crystal; symmetry; case; method; remark; maximum zone-center phonon frequency (no LO-TO splitting) [cm-1]; experiment
ordered Cd0.2Mg0.8Se0.6Te0.4; Cm; -; MACE-MPA-0 (machine-learned potential); without LO-TO splitting; 273; -
CuAuInSn2; P3m1; -; HSE06; without LO-TO splitting; 185; -
ordered K2CuAs0.5Sb0.5; Amm2; -; PET-OMAD-S (machine-learned potential); without LO-TO splitting; 275; -
ZrSiS; P4/nmm; -; vdW-DF; without LO-TO splitting; 332; highest zone-centre phonon = 347 cm⁻¹ (tetragonal PbFCl-type, single crystal, 300 K, Raman spectroscopy)
Cr2MoAg12 intermetallic; I4/m; -; PET-OMat-S (machine-learned potential); without LO-TO splitting; 176; -
kotulskite (PdTe); P63/mmc; [1-100]–[0001] shear strain: +2.25%; optB88-vdW; without LO-TO splitting; 156; -
FeCo5Al4 intermetallic; P4/mmm; -; PBEsol; without LO-TO splitting; 411; -
InAl2 intermetallic; P-3m1; under biaxial strain of -3% in the (0001) plane; r2SCAN; without LO-TO splitting; 265; -
ordered Rb0.25Li0.75GaH; Pm; -; SevenNet-0 (machine-learned potential); "doubtful: it relaxed to a cell whose proportions differ from the given one's by over 8%; without LO-TO splitting"; 1328; -
CuAl8 intermetallic; I4/mmm; -; EAM (force field); without LO-TO splitting; 269; -
LiAlC; P63/mmc; -; PBEsol; without LO-TO splitting; 747; -
Sn3Cd2SeTe4; R3m; -; PET-MAD-S 1.6 (machine-learned potential); without LO-TO splitting; 134; -
calcium copper telluride (CaCuTe2); P4/mmm; -; PBEsol; without LO-TO splitting; 248; -
Ta6FeBi2 intermetallic; P-62m; -; r2SCAN; without LO-TO splitting; 242; -
palladium fluoride (Pd2F5); C2/c; -; PET-OMat-S (machine-learned potential); without LO-TO splitting; 440; -
cobalt nickel silicide (Co4NiSi5); P4/m; -; SevenNet-l3i5 (machine-learned potential); without LO-TO splitting; 423; -